Calculated properties

According to rev-vdW-DF2, ZrSeBr [Pmmn] has a volume of 25.4 Å³/atom.
According to r2SCAN, BaTi4O9 [Pmmn] has a volume of 12.5 Å³/atom.
According to r2SCAN, GaSiTe [R-3m] has a volume of 27.6 Å³/atom.
According to r2SCAN, KCoO2 [P4/nmm] has a volume of 14.2 Å³/atom. Measurements on it find a volume of 14.36 Å³/atom (diffraction).
According to r2SCAN, Co7Ni2 [P-31m] has a volume of 10.7 Å³/atom.
At the r²SCANh level, ordered Na0.5Li0.5O [P63/mmc] shows a volume of 9.9 Å³/atom.
According to r2SCAN, Mg3Hg2Se5 [Imm2] has a volume of 27.5 Å³/atom.
According to r2SCAN, ZrCuCd2 [I4/mmm] has a volume of 18.6 Å³/atom.
According to r2SCAN, Dy6Ni2Ga [Immm] has a volume of 24.1 Å³/atom.
According to r2SCAN, Ni3Hg2S2 [R-3m] has a volume of 16.6 Å³/atom.
According to rev-vdW-DF2, TiTe3 [P21/m] has a volume of 26.9 Å³/atom.
According to r²SCAN+U, SrCuCdF7 [P21/c] has a volume of 12.8 Å³/atom.
According to r2SCAN, GdCu2 [Imma] has a volume of 17.9 Å³/atom.
According to HSE06, ZnBe3Te4 [P-43m] has a volume of 23.9 Å³/atom.
According to r2SCAN, Sr2ZnN2 [I4/mmm] has a volume of 19.0 Å³/atom. As measured, it has a volume of 19.24 Å³/atom (diffraction).
At the r2SCAN level, Zr2ZnC [Cmcm] shows a volume of 16.3 Å³/atom.